Computed values

## orthorhombic ordered Cd0.5Zn0.5S (Ima2, No. 46), -4.5% biaxial strain in (100), no Poisson relaxation
Stillinger-Weber (force field) results
energy relative to the unstrained cell: 56.39 meV/atom
mean in-plane stress, positive in tension: -10.11 GPa

## CuTe, 2D sheet
HSE06 hybrid DFT results
remark: doubtful: this k-mesh is coarse for a metal
work function: 4.78 eV

## monoclinic CoNi2Cu (C2/m, No. 12), ε_biax = +2% in the (001) plane
DFT-LDA results
density of states within about 0.2 eV of the Fermi level: 1.140 states/eV per atom
mean Fermi velocity: 2.479 10⁵ m/s
spin polarisation near the Fermi level: -68.21 %
largest spin moment on one atom: 1.575 μB

## diamond-cubic Ge (Fd-3m)
DFT (PBE) results
volume: 23.8 Å³/atom
lab value: volume 22.64 Å³/atom (298 K, diffraction)

## rhombohedral ordered CeCd0.5Hg0.5O3 (R32, No. 155), ε_biax = +1.2% in the (11-20) plane
DFT (PBEsol) results
strain normal to the (11-20) plane: -1.341 %

## rutile SnO2 (P42/mnm, No. 136), ε_biax = +2% in the (001) plane
HSE06@PBE results
theoretical smallest direct gap: 2.169 eV
lab value: unstrained SnO2 (rutile, P42/mnm): band gap 3.8 eV (powder, UV-vis-NIR diffuse reflectance)

## rhombohedral GeSb7 (R3m, No. 160)
MACE-MPA-0 (machine-learned potential) results
shear modulus (Hill average): 10.33 GPa
Young's modulus (Hill average): 28.25 GPa
elastic constant C11: 70.29 GPa
elastic constant C12: 27.71 GPa
elastic constant C13: 24.95 GPa
elastic constant C33: 38.88 GPa

## cubic Li3Bi (Fm-3m), -2.25% uniaxial strain along [111]
DFT (PBEsol) results
volume: 17.9 Å³/atom